HSE06 gives sodium monophosphide [P212121, #19] a calculated smallest direct gap of 1.61 eV.

PBE predicts that potassium hexafluoromolybdate(III) [Fm-3m, #225] has a calculated smallest direct gap of 1.57 eV.

PBE gives boracic acid [P6/m, #175] a calculated smallest direct gap of 6.00 eV.

HSE06 gives sodium hydrogen selenide [P21/m, #11] a calculated smallest direct gap of 3.57 eV.

HSEsol gives Li2CdSiS4 [I-42m] a calculated smallest direct gap of 3.99 eV and a ρ_calc of 2.93 g/cc. Experimentally, Li2CdSiS4 (Pmn21) has a band gap of 3.76 eV. Experimentally, Li2CdSiS4 (orthorhombic, Pmn21) has a density of 2.88 g/cm³ (X-ray density).

HSE06 predicts that RbLi2As [Pmmn, #59] has a calculated smallest direct gap of 1.30 eV.

PBE predicts that In6WO12 [R-3, #148] has a calculated smallest direct gap of 2.00 eV.

HSE06 gives KTlI2 [I41/amd] a calculated smallest direct gap of 3.57 eV.